1. SnGe3Si2N8 (Pm), neutral N vacancy (site 4 of 8), calculated in a cell of 28 atoms: hybrid DFT (HSE06) (remark: doubtful) calculated widest gap near the Fermi level 1.731 eV, net spin moment of the cell 0.000 μB, largest spin moment on one atom 0.000 μB
2. CdHg2Se3 (P3m1), Ag substitutional on Hg (site 1 of 2), site fraction 1/8: hybrid DFT (HSE06) calculated widest gap near the Fermi level 0.318 eV, calculated gap between filled and empty levels 0.000 eV
3. Pb2MoWO8 (I-4): HSE06@PBE calculated widest gap near the Fermi level 4.050 eV, calculated gap between filled and empty levels 4.050 eV
4. YGaO3 (R32), neutral Ga vacancy, 40-atom cell: hybrid DFT (HSE06) calculated widest gap near the Fermi level 4.206 eV, calculated gap between filled and empty levels 0.418 eV, net spin moment of the cell 3 μB, largest spin moment on one atom 0.473 μB
5. ordered Ge0.5Si0.5O2 (Cmmm), neutral Ge vacancy, calculated in a cell of 24 atoms: DFT (PBEsol) (remark: doubtful: the moment doesn't fit the electron count, so bands are partly filled on this k-mesh) calculated widest gap near the Fermi level 2.622 eV, calculated gap between filled and empty levels 0.000 eV
6. YScTa2O8 (P2): hybrid DFT (HSE06) calculated widest gap near the Fermi level 5.816 eV, calculated gap between filled and empty levels 5.816 eV
7. ordered Mg0.125Zn0.875O (Amm2), neutral Mg-on-Zn antisite (site 3 of 4), calculated in a cell of 32 atoms: DFT (PBEsol) calculated widest gap near the Fermi level 1.000 eV, calculated gap between filled and empty levels 1.000 eV
8. CuPt-type In0.5Ga0.5P: MS2 calculated widest gap near the Fermi level 1.150 eV, calculated gap between filled and empty levels 1.150 eV [experiment: band gap 1.8 eV (CuPt-ordered, 298 K, approximate, spontaneously ordered sample)]
9. ilmenite-type MgTiO3: HSEsol calculated widest gap near the Fermi level 5.199 eV, calculated gap between filled and empty levels 5.199 eV [experiment: band gap 3.7 eV (geikielite)]
10. Mg2GeSiO6 (R3), Ga substitutional on Mg (site 2 of 2), site fraction 1/8: DFT (PBE) calculated widest gap near the Fermi level 3.513 eV, calculated gap between filled and empty levels 0.000 eV
11. LiNbO3-type LiTaO3, Hg substitutional on Li, site fraction 1/14: DFT (r2SCAN) calculated widest gap near the Fermi level 3.216 eV, calculated gap between filled and empty levels 0.616 eV [experiment: undoped LiTaO3 (R3c): band gap 4.71 eV (UV absorption edge)]
12. AlN (F-43m), Cd substituting for Al, 1 in 16: DFT (r2SCAN) calculated widest gap near the Fermi level 3.547 eV, calculated gap between filled and empty levels 0.000 eV [experiment: undoped AlN (zincblende, F-43m): band gap 5.4 eV (298 K)]
13. BiSbSeTe2, neutral Bi-on-Se antisite in a sheet, calculated in a cell of 20 atoms: DFT (LDA) calculated widest gap near the Fermi level 0.332 eV, calculated gap between filled and empty levels 0.000 eV
14. In2GaAl2P5 (Cm), neutral In-on-Al antisite (site 1 of 2), calculated in a cell of 30 atoms: HSE06@PBE calculated widest gap near the Fermi level 1.888 eV, calculated gap between filled and empty levels 1.888 eV
15. ordered In0.4Al0.6As (R3m): DFT (LDA) calculated widest gap near the Fermi level 0.571 eV, calculated gap between filled and empty levels 0.571 eV
16. GeHfO4 (P63mc): HSE06@PBE calculated widest gap near the Fermi level 6.279 eV, calculated gap between filled and empty levels 6.279 eV
17. Al2Ga3As5 (Cm), Ti substituting for Al (site 2 of 2), 1 in 6: DFT (PBEsol) (remark: doubtful: the moment doesn't fit the electron count, so bands are partly filled on this k-mesh) calculated widest gap near the Fermi level 0.432 eV, calculated gap between filled and empty levels 0.000 eV [experiment: Al0.40Ga0.60As (alloy, F-43m): band gap 1.92 eV (film, 296 K, band-edge photoluminescence peak energy, composition by AES)]
18. ordered Mg0.5Zn0.5O (R3m), Ni substitutional on Zn (site 1 of 2), site fraction 1/8: DFT (PBE) calculated widest gap near the Fermi level 0.710 eV, calculated gap between filled and empty levels 0.000 eV [experiment: Mg0.5Zn0.5O (alloy, P63mc): band gap 4.5 eV (film)]
19. ZnSe (I-4m2), neutral Zn vacancy, biaxially strained by -1% in the (001) plane, cell of 32 atoms: DFT (PBE) (remark: doubtful: the moment doesn't fit the electron count, so bands are partly filled on this k-mesh) calculated widest gap near the Fermi level 1.214 eV, calculated gap between filled and empty levels 0.000 eV [experiment: undoped ZnSe (zincblende, F-43m): band gap 2.82 eV (0 K)]
20. ordered AlAs0.5Sb0.5 (P1), Si substitutional on As (site 3 of 3), site fraction 1/6: DFT (r2SCAN) calculated widest gap near the Fermi level 1.149 eV, calculated gap between filled and empty levels 0.000 eV
21. Na2ZnSe2 (Ibam), N substituting for Se, 25% N: PBE+D4 calculated widest gap near the Fermi level 0.809 eV, calculated gap between filled and empty levels 0.249 eV [experiment: undoped Na2ZnSe2 (Ibam): band gap 2.9 eV (powder, diffuse reflectance)]
22. ordered ZnSe0.5Te0.5 (P3m1), neutral interstitial Se, calculated in a cell of 36 atoms: DFT (PBE) calculated widest gap near the Fermi level 0.628 eV, calculated gap between filled and empty levels 0.628 eV [experiment: undoped ZnSe0.5Te0.5 (alloy, F-43m): band gap 2.12 eV]
23. orthorhombic CaBr2, Se substitutional on Br, site fraction 1/16: PBE+D4 calculated widest gap near the Fermi level 3.150 eV, calculated gap between filled and empty levels 0.926 eV
24. YAlO3 (R-3c), Cd substitutional on Al, site fraction 1/8: hybrid DFT (HSE06) calculated widest gap near the Fermi level 5.660 eV, calculated gap between filled and empty levels 0.000 eV, net spin moment of the cell 1 μB, largest spin moment on one atom 0.106 μB